1. PtHfGe₂(100) surface (space group Pmn2₁, No. 31), thickness t = 7.7 Å: MACE-MPA-0 (machine-learned potential) surface energy 1.3 J/m²
2. RuIrBr6 (space group P-31m), neutral Ir interstitial, 24-atom cell: r2SCAN+D3(BJ) (remark: doubtful) density of states within about 0.4 eV of the Fermi level 0.389 states/eV per atom
3. wurtzite SiGe(112̄0) surface, H-terminated 3.9 Å slab: DFT (r2SCAN) ionization potential 5.7 eV
4. beta-Sn₃N₄(0001) surface (space group P6₃/m, No. 176), thickness t = 8.7 Å: DFT (r2SCAN) (remark: doubtful: it includes the strain energy of another functional's geometry) surface energy 1.8 J/m²
5. Si₃CGe₂ (space group P3m1, No. 156), neutral carbon self-interstitial (Cᵢ), 24-atom supercell: DFT (LDA) largest shift of a host atom 0.742 Å
6. Fe3O4 (space group I41/amd), Mn substituting for Fe (4-fold site), 1 in 12: DFT (PBE) (remark: not the ground state) lattice constant a 6.020 Å, lattice constant c 8.407 Å, mean distance from the doped site to its 4 nearest neighbours 1.853 Å, change in volume per atom -1.395 %
7. AlB2P3 (space group Cmc21), (110) surface, 5.2 Å film: DFT (PBE) ionization potential 5.5 eV
8. CuPt-ordered Ga₂PAs(112̄0) surface (space group R3m, No. 160), thickness t = 8.0 Å: SCAN (remark: doubtful: it includes the strain energy of another functional's geometry) surface energy 0.8 J/m²
9. cubic GaV₄S₈(001) surface, thickness t = 14.4 Å: SevenNet-l3i5 (machine-learned potential) surface energy 0.3 J/m²
10. TaNbW2Se3S5 (space group Pm): r2SCAN+rVV10 density of states within about 0.4 eV of the Fermi level 0.325 states/eV per atom
11. froodite (PdBi₂), (001) facet, thickness t = 11.2 Å: DFT (r2SCAN) theoretical band gap 0.0 eV [experiment: bulk PdBi2 (C2/m): band gap = 0 eV (a metal, no gap)]
12. CuPt-ordered InGaAs2 (space group R3m), neutral As-on-In antisite, 28-atom cell: DFT (r2SCAN) mean outward shift of the defect site's first shell of neighbours -0.009 Å, largest shift of a host atom 0.120 Å